First-principles data

Formula, Space group, System, Theory, Remark, Volume [Å³/atom], experiment
LuTaO₄, P-4m2, under an applied pressure of 9 GPa, DFT-PBE, -, 10.8, LuTaO4 (P2/c) at ambient pressure: volume = 11.92 Å³/atom (diffraction)
rock-salt NaF, -, -, DFT-PBEsol, -, 12.5, "volume = 12.49 Å³/atom (341 K, diffraction)"
FeTiSbO₆, P4₂nm, -, PBE+U, -, 11.2, -
WAlCrN₃, R32, -, DFT-PBEsol, -, 8.9, -
NbAs₂, I4/mmm, -, vdW-DF-C09, -, 16.9, "NbAs2 (C2/m): volume = 18.01 Å³/atom (295 K, diffraction)"
AgIn, P-6m2, (11-20) plane strained biaxially by +2%, DFT (LDA), -, 19.2, -
rock-salt ZrN, Fm-3m, -, DFT-r2SCAN, -, 12.1, volume = 11.99 Å³/atom (diffraction)
CdMnSe2, P-3m1, -, DFT-PBE, not the ground state, 22.1, -
Y2InGaO6, P-6m2, -, SevenNet-0+D3(BJ) (machine-learned potential), -, 13.5, -
CrVO4-type FeVO₄, -, -, DFT-PBEsol, -, 11.7, volume = 11.86 Å³/atom (diffraction)
Zr₂Ti₂NbN₅, Immm, (100) plane strained biaxially by +1.5%, DFT-PBEsol, -, 10.8, -
In₇PAs₆, R3, (11-20) plane strained biaxially by +3%, r2SCAN+D3(BJ)-ATM, -, 28.8, -
Cu₃PSb, Pmm2, -, DFT-PBEsol, -, 16.6, -
RbO4Cl, F-43m, -, PET-OMAD-S (machine-learned potential), -, 18.6, volume = 18.65 Å³/atom (diffraction)
BiSb₃SeTe₅, Cm, (100) plane strained biaxially by +1.2%, MACE-MPA-0+D3(BJ) (machine-learned potential), -, 31.5, -
BaGa₂As₂, P2₁/c, (001) plane strained biaxially by +1.2%, DFT-PBE, -, 27.2, "unstrained BaGa2As2 (P21/c): volume = 25.62 Å³/atom (200 K, diffraction)"